Simulation summary

DFT (PBE) gives TaNbV2Ni2 [Amm2] an atomic volume of 14 A^3/atom.

PBE+D3(BJ) gives PbBi6Te10 [R-3m] (-1.5% biaxial strain in the (0001) plane) an atomic volume of 33 A^3/atom. In experiments on unstrained PbBi6Te10 (R-3m), the volume is 33.75 Å³/atom (diffraction).

DFT (PBE) predicts that LiAgGeS3 [P2_1] ((001) biaxial strain, ε = +1%) has an atomic volume of 22 A^3/atom.

PET-OMAD-S (machine-learned potential) predicts that Nb4AlSiC2 [Pm] (at p = 20 GPa) has an atomic volume of 13 A^3/atom.

revPBE predicts that ordered Hf0.5Ti0.5N [P4/mmm] has an atomic volume of 11 A^3/atom.

PBEsol+U predicts that half-Heusler ScNiSb [F-43m] has an atomic volume of 18 A^3/atom.

DFT (PBEsol) gives ScInAl2N4 [P3m1] ((10-10) biaxial strain, ε = -2%) an atomic volume of 12 A^3/atom.

PET-OMat-S (machine-learned potential) gives RbP2BiSe6 [P2_1] an atomic volume of 31 A^3/atom.

PET-OMat-S (machine-learned potential) gives chalcopyrite AgInS2 ((110) biaxial strain, ε = +3%) an atomic volume of 26 A^3/atom. When unstrained AgInS2 (I-42d) is measured, the volume is 24.16 Å³/atom (diffraction).

DFT-LDA gives B1 ScN an atomic volume of 11 A^3/atom. Experiment gives it a volume of 10.94 Å³/atom (diffraction).

DFT (PBE) gives O3-NaRhO2 ((0001) biaxial strain, ε = -0.75%) an atomic volume of 11 A^3/atom. In the lab, unstrained NaRhO2 (R-3m) shows a volume of 10.75 Å³/atom (diffraction).

DFT (PBEsol) gives Sc2GaAlO6 [Cm] an atomic volume of 11 A^3/atom.

DFT (r2SCAN) gives InAlPSb [R3m] ((0001) biaxial strain, ε = -1%) an atomic volume of 27 A^3/atom.

DFT (PBEsol) gives CdB2HfO6 [R-3] (+2.4% biaxial strain in the (0001) plane) an atomic volume of 11 A^3/atom.

DFT (PBE) gives hexagonal close-packed Nb an atomic volume of 19 A^3/atom. When Nb (Im-3m) is measured, the volume is 18.07 Å³/atom (diffraction).

PET-OMat-S (machine-learned potential) predicts that CdNiO2 [R-3m] ((0001) biaxial strain, ε = +1.2%) has an atomic volume of 12 A^3/atom.

SevenNet-0 (machine-learned potential) predicts that CaCu3Ti4O12 [Im-3] ((001) biaxial strain, ε = +1.5%) has an atomic volume of 11 A^3/atom. When unstrained CaCu3Ti4O12 (Im-3) is measured, the volume is 10.01 Å³/atom (diffraction).

DFT (PBE) gives Nb2Se3 [P2_1/m] an atomic volume of 21 A^3/atom. Measurements on it find a volume of 20.02 Å³/atom (diffraction).

DFT (PBEsol) gives Si3GeN4SeO [P1] ((100) biaxial strain, ε = +1.5%) (remark: doubtful: the cell isn't fully relaxed) an atomic volume of 13 A^3/atom.

WC predicts that Cd2SSe [C2/m] has an atomic volume of 21 A^3/atom.

DFT (PBEsol) predicts that delta′-Ti2N ((100) biaxial strain, ε = +2%) has an atomic volume of 13 A^3/atom. Measurements on unstrained Ti2N (I41/amd) find a volume of 12.58 Å³/atom (diffraction).

GFN1-xTB (tight binding) gives Al3P2As [I-4m2] an atomic volume of 21 A^3/atom.

DFT (PBE) gives GaIn2PAs2 [I-4m2] an atomic volume of 27 A^3/atom.

DFT (PBE) gives Ca2As [I4/mmm] an atomic volume of 28 A^3/atom.

DFT (PBEsol) gives Cs3BrI2 [P4/mmm] ((001) biaxial strain, ε = +1%) an atomic volume of 44 A^3/atom.

MACE-MPA-0 (machine-learned potential) predicts that Co3Sn2S2 [R-3m] (-0.5% biaxial strain in the (0001) plane) has an atomic volume of 15 A^3/atom. Measurements on unstrained Co3Sn2S2 (R-3m) find a volume of 15.54 Å³/atom (diffraction).

optB88-vdW predicts that PtOS [P4/nmm] has an atomic volume of 13 A^3/atom.

vdW-DF-cx gives AlB2-type HfB2 an atomic volume of 10 A^3/atom. Experimentally, HfB2 (P6/mmm) has a volume of 9.90 Å³/atom (diffraction).

MACE-MPA-0 (machine-learned potential) gives RuCoNiSi6 [P3m1] ((0001) biaxial strain, ε = -1.5%) an atomic volume of 14 A^3/atom.

MACE-MPA-0 (machine-learned potential) predicts that ScGa2AlO6 [Cm] ((100) biaxial strain, ε = +0.75%) has an atomic volume of 11 A^3/atom.

DFT (PBEsol) gives AlB2-type NbB2 [P6/mmm] (uniaxially strained by -2% along [0001]) an atomic volume of 9 A^3/atom.

PET-OMat-S (machine-learned potential) gives theta-TaN an atomic volume of 11 A^3/atom. As measured, it has a volume of 10.78 Å³/atom (diffraction).